Computed values

WC gives ordered PdGe0.5Si0.5 (space group Pmc2_1) a volume of 15.4 Å³/atom.
HSE06 hybrid DFT predicts that Mo1 O6 Pb3 (space group C2/m) has a volume of 15.5 Å³/atom.
MS1 predicts that Bi4 O12 Ti3 (space group I4/mmm) (remark: doubtful: it includes the strain energy of another functional's geometry) has a heat of formation of -2.09 eV per atom.
DFT (PBEsol) gives BeO (space group P42/mnm) (-0.5% biaxial strain in the (001) plane) (remark: without LO-TO splitting) a highest phonon wavenumber at q = 0 (without LO–TO splitting) of 969 cm^-1. Measurements on unstrained BeO (bromellite, P63mc) find a highest zone-centre phonon of 1097 cm⁻¹ (Raman).
rev-vdW-DF2 gives ordered Hf0.75Ti0.25Se1.25Te0.75 (space group P3m1) (+2.4% uniaxial strain along [1-100]) a volume of 26.3 Å³/atom.
r2SCAN meta-GGA predicts that Pu1 Sb1 (space group P4/mmm) has a heat of formation of -0.92 eV per atom. In the lab, Pu1 Sb1 (Fm-3m) shows a formation enthalpy of -150 kJ/mol (298 K).
HSE12s gives MgPbMn2Te4 (space group R3m) (remark: not the ground state) a hole eff. mass (directional harmonic avg.) of 0.398 m_0 and a largest local spin magnetic moment μ_spin of 4.769 μB.
optB88-vdW predicts that Ag1 La1 O3 (space group Ama2) has a volume of 15.4 Å³/atom.
GFN1-xTB (tight binding) predicts that B2 N1 P1 (space group I-42d) has a bulk modulus K of 243 GPa.
MVS gives Al1 As1 Ba1 O8 P1 (space group P3m1) an average DOS within approximately ±0.4 eV of the Fermi level of 0.525 states/eV per atom.
r2SCAN meta-GGA predicts that Fe1 Hf3 (space group P4/mmm) has an average DOS within approximately ±0.2 eV of the Fermi level of 0.964 states/eV per atom, a mean Fermi velocity ⟨vF⟩ of 3.174 10⁵ m/s, a DOS spin polarization near EF of 0.22 %, a largest local spin magnetic moment μ_spin of 1.404 μB and an energy relative to the Cmcm phase of -8.47 meV/atom.
TM gives ZrGe (space group P63/mmc) a volume of 21.0 Å³/atom.
HSE06 hybrid DFT predicts that tetragonal SrSnO3 (space group I4/mcm) (-3% biaxial strain in the (001) plane) has a calculated band gap of 4.07 eV. Experimentally, unstrained SrSnO3 (Pnma) has an optical gap of 4.1 eV (roughly, an indirect gap, at an unstated temperature).
r2SCAN meta-GGA predicts that CuAl6 (space group C2/m) (at 5 GPa) has a longest Al–X distance (X = first-shell neighbor) of 2.800 Å and a ΔV/V0 of -4.459 %.
r2SCAN meta-GGA predicts that Fe1 Li1 O6 Sn2 (space group R3) (spins parallel) has a magnetic moment of 0.50 Bohr magnetons per atom.
SOGGA predicts that Mn1 Ni2 Pt1 W2 (space group P4mm) (+0.8% biaxial strain in the (100) plane) has an average DOS within approximately ±0.4 eV of the Fermi level of 0.912 states/eV per atom and a largest local spin magnetic moment μ_spin of 2.726 μB.
MACE-MPA-0 (machine-learned potential) gives Pd3 Pt3 V2 (space group Fmmm) a bulk modulus K of 213 GPa.
MEAM (force field) gives Co3 Fe1 Mn1 Ni3 (space group Cmmm) a volume of 11.3 Å³/atom.
r²SCAN+rVV10 gives ordered La2Ni3AuSi0.5Ge3.5 (space group I-42m) (+2% biaxial strain in the (001) plane) an average DOS within approximately ±0.4 eV of the Fermi level of 0.530 states/eV per atom and an average in-plane normal stress (+ tensile, − compressive) of 3.164 GPa.
PET-OMat-S (machine-learned potential) gives Co1 Mn2 Pb1 (space group F-43m) a heat of formation of 0.40 eV per atom.
rev-vdW-DF2 predicts that ordered InTe0.5Se0.5 (space group P6_3mc) has a volume of 33.2 Å³/atom.
PBEsol+DMFT predicts that Cr4 Se8 Ti1 (space group P-3m1) has a max. long-lived d moment (PM state) of 2.996 μB and a largest unscreened (instantaneous) d-shell local moment of 3.268 μB.
DFT (PBEsol) gives AuGeSb (space group F-43m) a c44 of 16.61 GPa, a polycrystalline Poisson's ratio ν (Hill average) of 0.395, an aggregate compressional wave velocity VP of 3.527 km/s, a vt (polycrystal) of 1.471 km/s and a Debye temperature from elastic constants of 174.4 K.
HSE12 predicts that C3 Ge5 Pb1 Si7 (space group R3m) (at 12 GPa) has a calculated band gap of 0.00 eV.
HSE06 hybrid DFT gives a sheet of HfSnSSe3 a CBM depth below vacuum of 6.00 eV.
r2SCAN meta-GGA predicts that Co3 Si1 (space group P6_3/mmc) (+3% uniaxial strain along [1-100], other dimensions held) has a mean nearest-neighbour (NN) spacing of 2.423 Å, a minimum first-shell distance around Co of 2.422 Å and a longest Co–X distance (X = first-shell neighbor) of 2.509 Å.
DFT (PBEsol) predicts that Au1 Ni1 Pt1 Zn1 (space group P4/mmm) (spins ferromagnetic) has a heat of formation of -0.22 eV per atom.
vdW-DF2 predicts that Bi1 In1 Sc1 (space group P4/nmm) has a heat of formation of -0.24 eV per atom.
HSE12 gives Co1 Nb2 O6 (space group P4_2/mnm) a magnetic moment of 0.33 Bohr magnetons per atom.
r²SCAN+rVV10 predicts that C3 Ge1 Pb8 (space group P3m1) (+1% biaxial strain in the (0001) plane) has a volume of 26.5 Å³/atom.
HSE06 hybrid DFT gives URuGa5 (space group P4/mmm) (remark: not the ground state; doubtful) a heat of formation of -0.54 eV per atom.
WC predicts that NiAs-type NbS (-3% uniaxial strain along [1-100]) has an average DOS within approximately ±0.2 eV of the Fermi level of 0.652 states/eV per atom and a mean Fermi velocity ⟨vF⟩ of 5.246 10⁵ m/s.